Task: estimate the MS-B86bl result for HfReSe3Te (Pm).
Answer: DOS within ~0.4 eV of E$_F$ 0.589 states/eV per atom

Q: What does HSE06 hybrid DFT give for Au$_4$Ag$_2$Cd$_3$ (C2/m, no. 12) (-1.6% biaxial strain in the (010) plane)?
A: The DOS within ~0.2 eV of E$_F$ is 0.253 states/eV per atom.

Task: estimate the HSE06 hybrid DFT result for V$_4$Mn$_5$O$_{12}$ (C2/c, no. 15) (remark: doubtful: it includes the strain energy of another functional's geometry).
Answer: E$_f$ -2.3 eV per atom

Task: estimate the rVV10 result for Ta$_5$Mo$_3$N$_8$ (Amm2, no. 38) (remark: doubtful: it includes the strain energy of another functional's geometry).
Answer: E$_f$ -0.7 eV per atom

Task: estimate the optB88-vdW result for Pd8TeS (P-4) (+4.5% shear strain between [110] and [001]).
Answer: DOS within ~0.2 eV of E$_F$ 0.489 states/eV per atom

Task: estimate the r2SCAN meta-GGA result for Rb3Cs3Cd6AsP5 (P31m).
Answer: hole conductivity effective mass (directional harmonic mean) 0.121 m0

Task: estimate the mTASK result for TiPdAu (I4mm).
Answer: DOS within ~0.2 eV of E$_F$ 0.379 states/eV per atom and Fermi-surface average of v$_F$ 4.924 10⁵ m/s

Task: estimate the AM05 result for AgSO4 (I-4).
Answer: atomic volume 14 Å^3/atom

Q: What does HSE06 hybrid DFT give for HgZr$_2$Mo (P4/mmm, no. 123)?
A: The theoretical electronic band gap is 0.0 eV.

Task: estimate the r2SCAN+D3(BJ) result for ZrV$_3$S$_5$Te$_3$ (P3m1, no. 156).
Answer: atomic volume 21 Å^3/atom

Task: estimate the r2SCAN meta-GGA result for HfCr$_2$TiN$_2$ (Pm, no. 6) (remark: doubtful).
Answer: E$_f$ -0.9 eV per atom

Task: estimate the r2SCAN meta-GGA result for Y$_4$SeS$_4$ (C2/m, no. 12) (on the lattice of Sc4SeS4).
Answer: DOS within ~0.2 eV of E$_F$ 0.294 states/eV per atom

Task: estimate the DFT (PBEsol) result for AgBiTe2 (R-3m) (started as P-3m1).
Answer: E$_f$ -0.1 eV per atom

Q: What does HISS give for TiMoReS$_6$ (P3m1, no. 156) (at 1 GPa)?
A: The maximum local spin moment is 0.632 Bohr magnetons.

Q: What does r2SCAN+D3(BJ) give for C$_5$H$_4$N$_2$O$_2$ (P2$_1$/m, no. 11) (at 1 GPa)?
A: The min. optical phonon freq. at Γ (imag. as negative) is 52.41 cm^-1.

Task: estimate the B1WC result for strontium orthovanadate (R-3m, no. 166) (+3% biaxial strain in the (0001) plane, other dimensions held).
Answer: theoretical smallest direct gap 5.313 eV
Measurements on unstrained Sr3V2O8 (R-3m) find an optical gap of 3.75 eV (powder, diffuse reflectance edge).